DFT results

| Crystal | Space group | Functional | Result | measured |
|---|---|---|---|---|
| La₂GdB₁₀O₁₉ | #5 | r2SCAN meta-GGA | m(Gd) 6.89 μ_B | - |
| Y6CrSi2S14 | P1 | HSE06 hybrid DFT | calculated Eg 1.70 eV | - |
| SrMnIrP2 | I-4m2 | r2SCAN meta-GGA | ρλ along the worst axis 63.5 ×10⁻¹⁶ Ω m² | - |
| W₃Ni₂Ir₂ | #65 | r2SCAN meta-GGA | ΔEf -0.14 eV/atom | - |
| Hf₂AuAl₂ | #12 | r2SCAN meta-GGA | ⟨q_Bader⟩(Hf) 1.31 e; ⟨q_Bader⟩(Au) -2.92 e; ⟨q_Bader⟩(Al) 0.15 e | - |
| ordered Mg₀.₅Cd₂.₅PCl₃ | #164 | HSE06 hybrid DFT | calculated Eg 3.24 eV | - |
| KTlReF₆ | #163 | r2SCAN meta-GGA | magnetic moment 0.33 μB per atom | - |
| CaMg₂Ga₆ | #71 | r2SCAN meta-GGA | R(450 nm) 63 %; R(550 nm) 62 %; R(633 nm) 60 %; R(650 nm) 60 % | - |
| YVNi₂Sn₂ | #31 | r2SCAN meta-GGA | ⟨q_Bader⟩(Y) 1.61 e; ⟨q_Bader⟩(V) 1.07 e; ⟨q_Bader⟩(Ni) -1.01 e; ⟨q_Bader⟩(Sn) -0.33 e | - |
| Cu3SeS2 | Cmcm | r2SCAN meta-GGA | lightness in the CIE L*a*b* color space 53; CIE 1976 a* coordinate -5; b* coordinate in CIELAB colour space -11; CIE 1976 a,b chroma 12 | - |
| Ni2IrCu | Cmmm | r2SCAN meta-GGA | elastic stiffness constant C11 383 GPa; elastic stiffness constant C12 191 GPa; elastic stiffness constant C13 123 GPa; elastic stiffness constant C22 315 GPa; elastic stiffness constant C23 200 GPa; elastic stiffness constant C33 436 GPa | - |
| CrNiP | P-62m | r2SCAN meta-GGA | Cr 3d contribution to N(EF) in states per eV per Cr atom 0.38; Ni 3d contribution to N(EF) in states per eV per Ni atom 0.17; P 3p contribution to N(EF) in states per eV per P atom 0.11 | - |
| ordered Mg₀.₂₅Zn₀.₇₅WO₄ | #3 | r2SCAN meta-GGA | splitting of the top two valence bands 0.01 eV | - |
| SrPtGa₄ | #63 | r2SCAN meta-GGA | absorption cross section per unit volume of a small sphere in water from 400 to 700 nm 16 μm²/μm³; absorption cross section per unit volume of a small sphere in water from 700 to 1350 nm 3.6 μm²/μm³ | - |
| CrB-type ZrSi | - | HSE06 hybrid DFT | calculated Eg 0.00 eV | ZrSi (B27, Pnma): band gap = 0 eV (metallic, no gap) |
| Ti4AlN2 | Cmcm | r2SCAN meta-GGA | elastic stiffness constant C11 331 GPa; elastic stiffness constant C12 117 GPa; elastic stiffness constant C13 115 GPa; elastic stiffness constant C22 301 GPa; elastic stiffness constant C23 127 GPa; elastic stiffness constant C33 312 GPa | - |
| Hg2MnTa2Se6 | C2/m | r2SCAN+rVV10 | Hg 5d contribution to N(EF) in states per eV per Hg atom 0.001; Mn 3d contribution to N(EF) in states per eV per Mn atom 0.068; Ta 5d contribution to N(EF) in states per eV per Ta atom 0.17; Se 4p contribution to N(EF) in states per eV per Se atom 0.033 | - |
| TlAlS₂ | #15 | r2SCAN+rVV10 | me* 0.44 m_0 | - |
| AgAlO₂ | #122 | r2SCAN meta-GGA | atomic volume 12.7 Å^3/atom | AgAlO2 (P63/mmc): volume = 11.09 Å³/atom (diffraction) |
| Cs₃K₃CoF₈ | #12 | r2SCAN+U | electron effective mass for density of states calculations 0.48 m_0; 300 K effective density of conduction-band states NC 8.2e+18 cm^-3; energy difference from the first conduction band to the next with the same spin 0.63 eV; energy separation to the opposite-spin conduction band minimum 0.04 eV; m*_DOS,h 15 m_0; Nv at 300 K 1.4e+21 cm^-3 | - |
| CrPaOsO₆ | #163 | r2SCAN+U | ΔEf -2.38 eV/atom | - |
| AgMnOTe | #129 | r2SCAN meta-GGA | shear modulus G 22.9 GPa; Young's modulus 61.8 GPa; Poisson's ratio 0.35; volumetric mass density 6.40 g/cm3; bulk modulus B 56.7 GPa; universal anisotropy index A^U 4.9 | - |
| C₁₃H₁₄O₆ | #2 | r2SCAN+rVV10 | splitting of the top two valence bands 0.02 eV | - |
| AgPd₄Se₈ | #216 | r2SCAN meta-GGA | unscreened free-electron (Drude) plasma energy 2.43 eV; lowest-energy plasmon 18.20 eV; absorptance averaged over the solar spectrum in the opaque limit 50 %; T_vis of a 10 nm film 25 %; avg. Im ε_inter for λ from 800 to 2500 nm 15 | - |